Simulation summary

millerite (NiS) (R3m)
functional: GGA-PBEsol
V/N: 13 A^3/atom
experiment: volume = 13.96 Å³/atom (diffraction)

NbCs<sub>2</sub>SeCl<sub>5</sub> (I4mm, no. 107)
functional: HSE
V/N: 34 A^3/atom

ordered BaAgAs<sub>0.5</sub>Sb<sub>0.5</sub> (P-6m2, no. 187)
functional: GGA-PBEsol
V/N: 29 A^3/atom

LaPd7As2 (I4/mmm)
functional: MACE-MPA-0 (machine-learned potential)
V/N: 18 A^3/atom

ordered InGa<sub>3</sub>As<sub>0.5</sub>P<sub>0.5</sub>Bi<sub>3</sub> (Imm2, no. 44)
functional: r²SCAN
V/N: 31 A^3/atom

Ru<sub>4</sub>Mn<sub>2</sub>ScHf<sub>5</sub> (I4/mmm, no. 139)
functional: GGA-PBEsol
V/N: 16 A^3/atom

InSrGeH (P3m1, no. 156)
functional: PET-OMAD-S+D3(BJ) (machine-learned potential)
V/N: 20 A^3/atom

Ti4Rh5Al (P4/mmm)
functional: MACE-MPA-0 (machine-learned potential)
V/N: 15 A^3/atom

AlZn<sub>2</sub>PdY<sub>4</sub> (R-3m, no. 166)
functional: PET-OMat-S (machine-learned potential)
V/N: 23 A^3/atom

Al<sub>2</sub>GaAs<sub>3</sub> (P6<sub>3</sub>mc, no. 186)
functional: HSE
V/N: 23 A^3/atom

Ra2ScSbO6 (Fm-3m)
functional: r2SCAN-L
V/N: 14 A^3/atom

ordered Zn<sub>0.25</sub>Cd<sub>0.75</sub>Se (Amm2, no. 38)
functional: vdW-DF-cx
V/N: 29 A^3/atom

μ-Fe<sub>7</sub>W<sub>6</sub>
functional: EAM (force field)
V/N: 14 A^3/atom

Bi6O8ICl (I4/mmm)
functional: MACE-MPA-0 (machine-learned potential)
V/N: 19 A^3/atom

AuAsTe (C2/m, no. 12)
functional: PET-MAD-S 1.6 (machine-learned potential)
V/N: 25 A^3/atom

Lu6AsS4 (Cmcm)
functional: r²SCAN
V/N: 21 A^3/atom